First-principles data

Compound, Symmetry, Case, Method, Remark, Formation energy from the elements [eV/atom], experiment
SiTa, I-4m2, -, DFT-LDA, -, 0.1, -
TaMo2, I4/mmm, -, AM05, doubtful: it includes the strain energy of another functional's geometry, -0.2, -
Ge2ZrTiO6, Amm2, -, r2SCAN meta-GGA, -, -2.4, -
PtCu2Al3, Fmm2, -, DFT (PBE), doubtful: it includes the strain energy of another functional's geometry, -0.3, -
LaYRh6Sn4, P6/mmm, -, BLYP, -, -0.5, -
In2GeSiO7, C2/m, "C2/m configuration, 100% heteroatomic pairs", DFT (PBE), -, -1.9, -
PtGe, F-43m, -, DFT (PBEsol), doubtful: it includes the strain energy of another functional's geometry, -0.1, PtGe (Pnma): formation enthalpy = -90.79 kJ/mol (direct synthesis calorimetry)
Al2GaAs3, I-4m2, -, DFT-LDA, -, -0.4, -
Ta3Ga, Cmmm, -, PET-OMat-S (machine-learned potential), -, -0.1, -
TiVC2, R-3m, -, DFT (PBE), -, -0.7, -
K2FCl, P4/mmm, -, MS2, doubtful: it includes the strain energy of another functional's geometry, -2.3, -
AgCo2Ni, Pmm2, -, r2SCAN meta-GGA, doubtful: it includes the strain energy of another functional's geometry, 0.3, -